Task: estimate the MACE-MPA-0 (machine-learned potential) result for trigonal PbGeTeO<sub>6</sub> [P312] (remark: without LO-TO splitting).
Answer: highest phonon wavenumber at q = 0 (without LO–TO splitting) 667 1/cm

Task: estimate the PET-OMAD-S (machine-learned potential) result for B2 RuGa (ε<sub>biax</sub> = +0.75% in the (001) plane) (remark: without LO-TO splitting).
Answer: highest phonon wavenumber at q = 0 (without LO–TO splitting) 219 1/cm

Task: estimate the GGA-PBEsol result for monoclinic ZnAlInS<sub>2</sub>Te<sub>2</sub> [C2] (remark: without LO-TO splitting).
Answer: highest phonon wavenumber at q = 0 (without LO–TO splitting) 429 1/cm

Q: What does MACE-MPA-0 (machine-learned potential) give for tetragonal HgPbS<sub>2</sub> [P-4m2] (remark: without LO-TO splitting)?
A: The highest phonon wavenumber at q = 0 (without LO–TO splitting) is 217 1/cm.

Task: estimate the PET-OMat-S (machine-learned potential) result for orthorhombic IrMoO<sub>5</sub> [Amm2] (remark: without LO-TO splitting).
Answer: highest phonon wavenumber at q = 0 (without LO–TO splitting) 824 1/cm

Q: What does GGA-PBEsol give for hexagonal Na<sub>2</sub>AgAuS<sub>2</sub> [P-6m2] (remark: without LO-TO splitting)?
A: The highest phonon wavenumber at q = 0 (without LO–TO splitting) is 228 1/cm.

Task: estimate the MACE-MPA-0 (machine-learned potential) result for rhombohedral Y<sub>2</sub>CoPd<sub>3</sub> [R-3m] (remark: without LO-TO splitting).
Answer: highest phonon wavenumber at q = 0 (without LO–TO splitting) 227 1/cm

Q: What does PET-MAD-S 1.6 (machine-learned potential) give for Ag2TcF6 [P-3m1] (remark: without LO-TO splitting)?
A: The highest phonon wavenumber at q = 0 (without LO–TO splitting) is 593 1/cm.

Task: estimate the PET-OMat-S+D3(BJ) (machine-learned potential) result for triclinic C<sub>16</sub>H<sub>22</sub>O<sub>8</sub> [P-1] (at p = 1 GPa) (remark: without LO-TO splitting).
Answer: highest phonon wavenumber at q = 0 (without LO–TO splitting) 3093 1/cm

Q: What does r²SCAN+rVV10 give for triclinic C<sub>15</sub>Bi<sub>2</sub>O<sub>15</sub>W<sub>3</sub> [P-1] (at p = 0.5 GPa) (remark: without LO-TO splitting)?
A: The highest phonon wavenumber at q = 0 (without LO–TO splitting) is 2131 1/cm.

Task: estimate the rVV10 result for monoclinic C<sub>22</sub>H<sub>14</sub>N<sub>2</sub> [P2<sub>1</sub>/c] (at p = 6 GPa) (remark: without LO-TO splitting).
Answer: highest phonon wavenumber at q = 0 (without LO–TO splitting) 3426 1/cm

Q: What does PET-OMAD-S (machine-learned potential) give for orthorhombic Hg<sub>6</sub>SSe<sub>2</sub>Te<sub>3</sub> [Pmm2] (remark: without LO-TO splitting)?
A: The highest phonon wavenumber at q = 0 (without LO–TO splitting) is 235 1/cm.

Q: What does SevenNet-0 (machine-learned potential) give for orthorhombic K<sub>2</sub>Al<sub>2</sub>O<sub>2</sub>TeS [Pmm2] (remark: without LO-TO splitting)?
A: The highest phonon wavenumber at q = 0 (without LO–TO splitting) is 591 1/cm.

Q: What does r²SCAN+D3(BJ)-ATM give for SrZnC2O6 [R-3] (remark: without LO-TO splitting)?
A: The highest phonon wavenumber at q = 0 (without LO–TO splitting) is 1424 1/cm.

Q: What does SevenNet-l3i5 (machine-learned potential) give for rhombohedral In<sub>4</sub>Ga<sub>3</sub>N<sub>6</sub>Sb [R3m] (remark: without LO-TO splitting)?
A: The highest phonon wavenumber at q = 0 (without LO–TO splitting) is 605 1/cm.

Task: estimate the GGA-PBEsol result for trigonal Zn<sub>2</sub>Hg<sub>2</sub>STe<sub>3</sub> [P3m1] (remark: without LO-TO splitting).
Answer: highest phonon wavenumber at q = 0 (without LO–TO splitting) 293 1/cm

Q: What does MACE-MPA-0 (machine-learned potential) give for tetragonal Ta<sub>3</sub>Ir<sub>4</sub>Ag [P4/mmm] (remark: without LO-TO splitting)?
A: The highest phonon wavenumber at q = 0 (without LO–TO splitting) is 158 1/cm.

Q: What does GFN1-xTB (tight binding) give for GeC [P3m1] (at 20 GPa) (remark: without LO-TO splitting)?
A: The highest phonon wavenumber at q = 0 (without LO–TO splitting) is 791 1/cm.

Task: estimate the r2SCAN meta-GGA result for triclinic Sr<sub>2</sub>Se<sub>3</sub> [P-1] (remark: without LO-TO splitting).
Answer: highest phonon wavenumber at q = 0 (without LO–TO splitting) 167 1/cm

Q: What does GGA-PBEsol give for rhombohedral lithium nitrate [R-3c] (+1.5% [1-100] uniaxial strain) (remark: without LO-TO splitting)?
A: The highest phonon wavenumber at q = 0 (without LO–TO splitting) is 1409 1/cm.
As measured, unstrained LiNO3 (R-3c) has a highest zone-centre phonon of 1385 cm⁻¹ (single crystal, polarized Raman spectroscopy).

Task: estimate the MACE-MPA-0 (machine-learned potential) result for tetragonal SrLi<sub>2</sub>O<sub>2</sub> [I4<sub>1</sub>/amd] (remark: without LO-TO splitting).
Answer: highest phonon wavenumber at q = 0 (without LO–TO splitting) 732 1/cm

Q: What does vdW-DF2 give for rhombohedral SrPdBi<sub>2</sub>O<sub>6</sub> [R3] (remark: without LO-TO splitting)?
A: The highest phonon wavenumber at q = 0 (without LO–TO splitting) is 524 1/cm.

Q: What does GGA-PBEsol give for tetragonal TaMoCo<sub>5</sub>Rh [P4/mmm] (remark: without LO-TO splitting)?
A: The highest phonon wavenumber at q = 0 (without LO–TO splitting) is 270 1/cm.

Q: What does r2SCAN meta-GGA give for cubic UCo<sub>2</sub> [Fd-3m] (remark: doubtful; without LO-TO splitting)?
A: The highest phonon wavenumber at q = 0 (without LO–TO splitting) is 352 1/cm.